Task: estimate the PBE result for As substituting for Se in a sheet of GeSSe (site fraction 1/12).
Answer: lattice parameter along the a axis 3.507 angstrom, thickness t measured between outermost atomic centres 3.191 angstrom, mean distance between the dopant and its 3 nearest neighbours 2.595 angstrom and areal strain based on area per atom -1.584 %

Task: estimate the PBEsol+D3(BJ) result for a sheet of BiSb3TeSe5.
Answer: ionization energy 5.60 eV

Task: estimate the PBE+D3(BJ) result for O1-CoO2 (P-3m1).
Answer: atomic volume 9.9 Å^3/atom
In experiments on CoO2 (Cm), the volume is 10.12 Å³/atom (diffraction).

Q: What does SevenNet-0 (machine-learned potential) give for WMo6 (R-3, no. 148)?
A: The shear modulus (VRH average) is 11.37 GPa, the Young's modulus (Voigt–Reuss–Hill average) is 33.62 GPa, the single-crystal elastic constant C11 is 279.9 GPa, the single-crystal elastic constant C12 is 244.2 GPa, the single-crystal elastic constant C13 is 260.1 GPa and the single-crystal elastic constant C33 is 266.3 GPa.